Computed values

Calculations on the (10-14) surface of ZrTaC2 in R-3m (slab: large) with learned potential, on a structure that it relaxed and DFT didn't yield a MLIP adsorption energy of O (MLIP-relaxed structure, no DFT relaxation) of 0.136 eV.

With r2SCAN, we obtain for La6Sn3O2 in C2/m, #12 a formation energy from the elements of -1.49 eV per atom.

Calculations on the (105) surface of TbNi2Si2 in I4/mmm (no spin) with r2SCAN yield a work function Φ of 3.88 eV.

Calculations on Hf3N in R-3c, #167 with r2SCAN yield a particle elongation (Gibbs–Wulff construction) of 1.09, an ECS flatness of 1, a weighted surface energy γ̄ (Wulff shape) of 2.162 J/m^2, a formation energy at a particle size of 5 nm of -0.735 eV per atom and a sphericity of the equilibrium crystal shape of 0.96.

With the filling of voids (a learned potential's choice of filling), we obtain for TiV2O4 in P-1, #2 (element: Li) a number of Li atoms inserted per formula unit of 1.

With HSE06, we obtain for Nd3AgSiS7 in P6_3, #173 (remark: 4f moments left out) a magnetic moment of 0.00 μB/atom.

With r2SCAN+rVV10, we obtain for a (01-18)-oriented CdInSbTe surface in R3m, #160 an electron affinity at the semilocal level of 4.29 eV and an E_vac − E_VBM (semilocal DFT) of 4.98 eV.

Calculations on TiNb2C2 in C2/c, #15 with PBEsol yield a computed band gap of 0.00 eV.

With r2SCAN, we obtain for ZnBeSi2N4 in Pc, #7 a volume per atom of 9.3 Å³/atom.

With HSE06, we obtain for plumbous oxide in Cmcm, #63 a computed min. direct gap of 2.32 eV. In experiments on PbO (P4/nmm), the smallest direct gap is 2.84 eV (300 K, optical absorption).

With r2SCAN+U, we obtain for K2V3O8 in P-1, #2 a G-modulus of 17 GPa and an E-modulus of 44 GPa.

With r2SCANh, we obtain for LiLaBi2 in P4/nmm, #129 a mass density of 8.17 g/cm^3 and a ΔE vs. competing phases of -13 meV per atom.

Calculations on LiTiO2 in I4_1/amd, #141 with r2SCAN yield a formation energy from the elements of -2.87 eV per atom.

With r2SCAN+rVV10, we obtain for Cs2BiSb2 in Fmmm, #69 a formation energy from the elements of -0.47 eV per atom.

With r2SCAN+rVV10, we obtain for the (011) surface of CaGa2Te4 in Cccm an IP of 5.75 eV.

Calculations on a (221)-oriented L12 CoNi3 surface in Pm-3m, #221 with r2SCAN yield a work function Φ of 4.61 eV.